Computed values

Compound  Symmetry  System  measured  Theory  Remark  Result
W2IrPt  Pmm2  -  -  MACE-MPA-0 (machine-learned potential)  -  compression modulus 349 GPa
Y2Ga3N5  Immm  -  -  PET-MAD-S 1.6 (machine-learned potential)  -  volume 12 Å³/atom
rock-salt CeO  -  (111) plane strained biaxially by -1.5%, remaining dimensions unchanged  -  GGA-PBE  doubtful  DOS within ~0.2 eV of E_F 2.470 states/eV per atom
beta-SiC  -  uniaxial strain ∥ [110]: +1.5%  unstrained SiC (F-43m): volume = 10.35 Å³/atom (diffraction)  GGA-PBE  -  volume 11 Å³/atom
Nb2S3Se  P3m1  -  -  PBE+D3(BJ)  -  DOS within ~0.2 eV of E_F 0.866 states/eV per atom
Ga2PSb  R3m  -  -  GGA-PBE  -  length of lattice vector a 4.146 Å; c-axis lattice parameter 20.39 Å; theoretical density 4.796 g/cm³; average nearest-neighbor distance 2.465 Å
Mg3Sb2  Pn-3m  -  Mg3Sb2 (P-3m1): volume = 26.18 Å³/atom (diffraction)  GGA-PBE  -  volume 30 Å³/atom
TiNbCo4  F-43m  -  -  GGA-PBEsol  -  theoretical density 8.738 g/cm³; average nearest-neighbor distance 2.456 Å; length of lattice vector a 6.590 Å; mean bond length between the Nb site and its 16 nearest neighbours 2.763 Å
Nb5MoC3N3  P3m1  -  -  PET-MAD-S 1.6 (machine-learned potential)  -  volume 11 Å³/atom
SrCaSTe  R3m  -  -  MACE-MPA-0 (machine-learned potential)  -  compression modulus 41 GPa
LiSi  Immm  -  -  GGA-PBEsol  -  calculated band gap 0.0 eV
Ti2NbRu3  P4/mmm  -  -  PET-OMAD-S (machine-learned potential)  -  volume 15 Å³/atom